Computed values

## ordered W0.5Mo0.5S2 (space group P-6m2, #187), P-6m2 site ordering, fraction of unlike pairs = 50%
r²SCAN+D3(BJ) results
theoretical band gap: 1.0 eV
lab value: W0.5Mo0.5S2 (alloy, P63/mmc): band gap 1.4 eV (photoluminescence at ambient conditions)

## AuLiP2Sr2 (space group Pmm2, #25)
SCAN+rVV10 results
theoretical band gap: 0.0 eV

## CsSbV (space group P4/nmm, #129)
DFT (LDA) results
theoretical band gap: 0.0 eV

## TiSn2S3Se3 (space group R3)
AM05 results
theoretical band gap: 0.0 eV

## V2SnO6 (space group C2/c)
DFT (r2SCAN) results
theoretical band gap: 0.4 eV

## MgTiF6 (space group P-31c), -1.5% uniaxial strain along [0001]
hybrid DFT (HSE06) results
theoretical band gap: 7.0 eV

## S (space group P21/c, #14), under 4 GPa pressure
HSE06+D3(BJ) results
theoretical band gap: 3.0 eV
lab value: S (native sulfur, Fddd) at ambient pressure: band gap 2.6 eV (approximate)

## Cl5K2MoO (space group I4mm, #107), -3% axial strain in the [100] direction
hybrid DFT (HSE06) results
theoretical band gap: 2.5 eV